{"formula": "greenockite (cadmium monosulfide)", "case": "under biaxial strain of +2.4% in the (112̄0) plane", "xc": "DFT-PBEsol", "remark": "doubtful", "direction-averaged optical dielectric constant": 6.373, "n_avg (long-wavelength limit, mean over directions)": 2.524, "observed": "unstrained CdS (P63mc): refractive index 2.5 (visible spectrum); unstrained CdS (wurtzite, P63mc): electronic permittivity 5.2 (298 K)"}
{"formula": "hexagonal barium metatitanate", "xc": "SevenNet-0+D3(BJ) (machine-learned potential)", "cell volume per atom [Å³/atom]": 13.3, "observed": "volume 13.21 Å³/atom (296 K, diffraction)"}
{"formula": "CaZn2Ga2", "sg": "P4/nmm", "xc": "PET-OMAD-S (machine-learned potential)", "lowest ω_opt(Γ) (< 0 if imaginary) [cm⁻¹]": 64.21}
{"formula": "Fe₂O₅Sr₂", "sg": "P4/mmm, no. 123", "xc": "SevenNet-l3i5 (machine-learned potential)", "elastic constant C44 [GPa]": 38.50}